First-principles data

PBE predicts that orthorhombic cerium iron nickel silicide (CeFeNiSi) (space group Cmcm) has a volume of 16.3 Å³/atom. PBE predicts that tetragonal Co-Pd compound Co2Pd (space group I4/mmm) has a volume of 12.5 Å³/atom. PBEsol predicts that a (001)-oriented rocksalt titanium nitride surface (10.5 Å thick) has a mean distance to the nearest neighbour of 2.059 Å, a distance between the film's outermost nuclei of 8.531 Å and a shortest distance between two atoms of 1.991 Å. PBEsol predicts that rhombohedral Ge1 Se1 Sn1 Te1 (space group R3m) (remark: doubtful: the gap is so narrow that the bands may be inverted) has a mean electron mass of 0.12 m_e. revPBE gives tetragonal calcium gold oxide (CaAu2O4) (space group I41/a) a volume of 13.8 Å³/atom. Experimentally, it has a volume of 12.86 Å³/atom (diffraction). SCAN predicts that a (110)-oriented zincblende copper(I) chloride surface (11.5 Å thick) (remark: doubtful: the cells may differ in a second way, such as a distortion that only some of them made, so their differences needn't come from the stated change) has a computed band gap of 1.78 eV. In the lab, bulk CuCl (F-43m) shows a band gap of 3.4 eV (4 K). rev-vdW-DF2 gives a neutral vacancy on the S sublattice in hexagonal Mo1 S1 Se1 (space group P-6m2) (simulation box of 24 atoms) a mean outward shift of the defect site's first shell of neighbours of -0.018 Å and a largest shift of a host atom of 0.049 Å. PBEsol predicts that a (010)-oriented orthorhombic auric oxide surface (space group Fdd2) (12.8 Å thick) has a computed smallest direct gap of 0.277 eV. HSE06 gives neutral antisite As on the In sublattice (next to 1 As and 3 P) in monoclinic As4 Ga3 In2 P1 (space group Cm) (simulation box of 30 atoms) a largest spin moment on one atom of 0.001 μB. r2SCAN gives the (110) surface of Ga2S3 (space group Imm2) (13.7 Å film) an electron affinity of 3.90 eV. PBEsol gives P substituting for C (site 3 of 5) in TaSi4C5 (space group P3m1) (1 in 20) a substitution energy of -0.18 eV. r2SCAN predicts that monoclinic palladium chromium oxide (PdCrO2) (space group C2/m) has a density of states within about 0.4 eV of the Fermi level of 0.150 states/eV per atom and a largest spin moment on one atom of 2.248 μB. When PdCrO2 (delafossite, R-3m) is measured, the ordered moment is 2.2 μB (single crystal, for Cr, 2 K, single-crystal neutron diffraction). PBE gives diamond cubic silicon (space group Fd-3m) a volume of 20.4 Å³/atom. As measured, it has a volume of 20.02 Å³/atom (298 K, diffraction). PBE predicts that a (11-20)-oriented trigonal Al1 As3 Ga3 Sb1 surface (space group P3m1) (6.2 Å thick) has a surface energy of 0.49 J/m2. rev-vdW-DF2 predicts that a two-dimensional (2D) nanosheet of rhombohedral Bi1 Ge1 Sb1 Se4 (space group R3m) (2-layer) has a mean distance to the nearest neighbour of 2.812 Å, a height between the outermost atoms of 23.71 Å and a mean spacing of the layers of 13.16 Å. PET-MAD-S 1.6 (machine-learned potential) predicts that orthorhombic indium gallium aluminum arsenide (InGa3AlAs5) (space group Imm2) has a bulk modulus of 63 GPa. PBEsol predicts that orthorhombic C1 Cs1 N1 S1 (space group Pnma) has a volume of 26.4 Å³/atom. In the lab, it shows a volume of 26.31 Å³/atom (diffraction). LDA predicts that the (100) surface plane of triclinic hafnium tungsten oxide (HfWO4) (space group P-1) (5.0 Å thick) has an electron affinity of 3.24 eV. MS2 predicts that a (001)-oriented α-cristobalite silica surface (space group P41212) (8.8 Å thick) has an electron affinity of 4.26 eV. Experiment gives SiO2 (amorphous) an electron affinity of 0.9 eV (298 K). PBEsol gives a neutral vacancy on the Si sublattice (next to 4 C) in trigonal C3 Ge1 Si3 Sn1 (space group P3m1) (32-atom host supercell, chemical potentials taken from the elemental phases) a defect formation energy of 4.20 eV. LAK gives a slab cut parallel to the (101) plane of germania (around 7 angstroms thick, outermost oxygen swapped out for selenium) an electron affinity of 4.33 eV. HSEsol gives YHo3N4 (space group Pm-3m) a largest spin moment on one atom of 3.973 μB. PBEsol gives the (10-10) surface plane of trigonal copper indium aluminum oxide (Cu2InAlO4) (space group P-3m1) (10.6 Å thick) an electron affinity of 4.50 eV. mBJ predicts that a Zn dopant on a Cu site in tetragonal rubidium copper telluride (RbCuTe) (space group P4/nmm) (25% Zn-doped, under +1% (001) epitaxial strain) (remark: doubtful) has a net spin moment of the cell of 0.249 μB and a largest spin moment on one atom of 0.059 μB. PBEsol gives a (110)-oriented tetragonal Co-Ag compound CoAg surface (space group P4/nmm) (7.7 Å thick) a mean distance to the nearest neighbour of 2.463 Å, a distance between the film's outermost nuclei of 6.086 Å and a shortest distance between two atoms of 2.248 Å. optB88-vdW predicts that hexagonal niobium molybdenum sulfide (NbMoS4) (space group P-6m2) ((0001) biaxial strain, ε∥ = +3%) has a density of states within about 0.4 eV of the Fermi level of 0.379 states/eV per atom. PBEsol predicts that the (110) surface plane of halite (sodium chloride) (15.8 Å thick) has a mean distance to the nearest neighbour of 2.755 Å, a distance between the film's outermost nuclei of 13.90 Å and a shortest distance between two atoms of 2.693 Å. r2SCAN predicts that an In dopant on a Si site (site 1 of 5) in orthorhombic Co2 Ge1 Ni2 Si7 (space group Fmm2) (substitution level 1/14) has a density of states within about 0.4 eV of the Fermi level of 0.223 states/eV per atom. PBEsol gives a neutral vacancy on the Si sublattice (site 2 of 2) in trigonal Ge2 Si1 (space group P3m1) (24-atom supercell under +4.5% (0001) biaxial strain ({111} of the parent cubic lattice)) a computed gap between filled and empty levels of 0.000 eV. PET-OMAD-S (machine-learned potential) gives a sheet of Si2Se3S a highest zone-centre vibration of the computed cell of 518.8 cm⁻¹ and an energy of mixing from SiS2 and SiSe2 as such sheets of 3.511 meV/atom. LDA (VWN) predicts that a two-dimensional (2D) nanosheet of monoclinic tungsten molybdenum sulfide (WMoS4) (space group Pm) (1L) has a computed smallest direct gap of 1.786 eV. As measured, bulk WMoS4 (alloy, P63/mmc) has a smallest direct gap of 1.92 eV (80 K, reflectance). HSE06@PBE predicts that a two-dimensional (2D) nanosheet of orthorhombic silver nitrite (space group Imm2) (1L) has a computed band gap of 2.83 eV.